In experiments on GaAs (F-43m), the highest zone-centre phonon is 269 cm⁻¹ (far-infrared ellipsometry). PBE+D3(BJ) predicts that GaAs [P63/mmc] (remark: without LO-TO splitting) has a maximum zone-center phonon frequency (no LO-TO splitting) of 162 1/cm.

Experiment gives MgF2 (P42/mnm) at ambient pressure a volume of 10.73 Å³/atom (diffraction). PBE+D4 gives fluorite-type MgF2 (at 16 GPa) a volume per atom of 9.3 Å³ per atom.

vdW-DF-cx gives TlCu2S2 [I4/mmm] (remark: doubtful: it includes the strain energy of another functional's geometry) a formation energy from the elements of -0.39 eV per atom.

DFT (LDA) predicts that a sheet of Ga6TeSe2S3 (+1.6% uniaxial strain along a shortest lattice vector) (remark: doubtful) has an IP of 6.20 eV.

r²SCAN+D3(BJ)-ATM predicts that In2PAs [Pmn21] has a computed smallest direct gap of 0.565 eV.

PBEsol+D3(BJ) gives Ga3PAs2 [P3m1] an isotropic shear modulus μ (Hill approximation) of 46.00 GPa, a Hill-averaged Young's modulus of 115.0 GPa, a c11 of 146.8 GPa, a c12 of 46.43 GPa and a c13 of 37.07 GPa.

PBE+D3(BJ) gives Al2SbBi [P4mm] a bulk modulus B_0 of 31 GPa.

DFT-PBEsol gives GaIn3P3Sb [Pm] (-0.5% uniaxial strain along [010]) a volume per atom of 26.1 Å³ per atom.

MACE-MPA-0 (machine-learned potential) predicts that Ti2LaLiO6 [P4/mmm] has a c44 of 72.87 GPa.

In experiments on unstrained GaInP2 (alloy, F-43m), the highest zone-centre phonon is 372 cm⁻¹ (infrared transmission). GFN1-xTB (tight binding) predicts that GaInP2 [P3m1] (+1.6% biaxial strain in the (0001) plane, other dimensions held) (remark: without LO-TO splitting) has a maximum zone-center phonon frequency (no LO-TO splitting) of 327 1/cm.

r²SCAN+D3(BJ) predicts that Pt2Sn2S7Se [Cm] (+3% uniaxial strain along [100]) has a longest Pt bond length in the first coordination shell of 2.494 Å and an average transverse strain of -0.587 %.

DFT-r2SCAN gives Al8Fe4Th [I4/mmm] (remark: doubtful) a bulk modulus B_0 of 117 GPa.

DFT-r2SCAN gives LaIn3 [Pm-3m] a bulk modulus B_0 of 55 GPa.

TPSS predicts that HgCdSeTe [Pmm2] (remark: doubtful: it includes the strain energy of another functional's geometry) has a formation energy from the elements of -0.31 eV per atom.

DFT-PBEsol predicts that SnGe2O6 [C2] (-1% biaxial strain in the (010) plane) (remark: doubtful) has a directionally averaged hole effective mass (harmonic mean) of 4.488 m0.

DFT-PBE predicts that NaKO [F-43m] (at 10 GPa) has a lattice parameter a of 5.723 Å, a crystal density of 2.767 g/cm³, a mean NN distance of 2.478 Å, a shortest center-to-vertex distance in the Na coordination polyhedron of 2.478 Å, a longest Na bond length in the first coordination shell of 2.478 Å and a change in cell volume of -17.65 %.

DFT-r2SCAN predicts that Nb2ZrPb3O9 [P4mm] (+1.6% uniaxial strain along [001], other dimensions held) has an electronic DOS in a window of about ±0.4 eV centered on the Fermi energy of 0.288 states/eV per atom, a strain energy E_s of 2.794 meV atom⁻¹ and a uniaxial stress (tension positive) of 3.843 GPa.

DFT-PBEsol gives Al2LuLaO6 [P-3m1] an electron effective mass m* of 0.37 m0.

SevenNet-l3i5 (machine-learned potential) predicts that SrHfO2F2 [R3m] has a lowest ω_opt(Γ) (< 0 if imaginary) of 91.32 1/cm.

Experimentally, GeO2 (P42/mnm) has a volume of 9.26 Å³/atom (diffraction). PET-MAD-S 1.6 (machine-learned potential) gives GeO2 [P41212] a volume per atom of 14.7 Å³ per atom.

DFT-PBE gives Pb3Si [R3m] (on the lattice of Sn3Si) an electronic DOS in a window of about ±0.2 eV centered on the Fermi energy of 0.244 states/eV per atom.

DFT-PBE gives a sheet of GeBiSbTe4 (-2% biaxial strain in its plane) (remark: doubtful) an IP of 4.53 eV.

GFN1-xTB (tight binding) gives Mo3VS6Se2 [Pm] (remark: doubtful: it relaxed to a cell whose proportions differ from the given one's by over 8%) a bulk modulus B_0 of 48 GPa.

DFT-PBE predicts that NiCo2Fe [R-3m] has an electronic DOS in a window of about ±0.2 eV centered on the Fermi energy of 1.183 states/eV per atom, an average band velocity magnitude at E_F of 2.561 10⁵ m/s, a spin polarization ratio near the Fermi energy of -69.90 %, a largest local magnetic moment (spin contribution) of 2.445 μ_B, a ħω_p (directional average) of 5.851 eV and a bare in-plane plasma frequency ω_p,ab of 5.982 eV.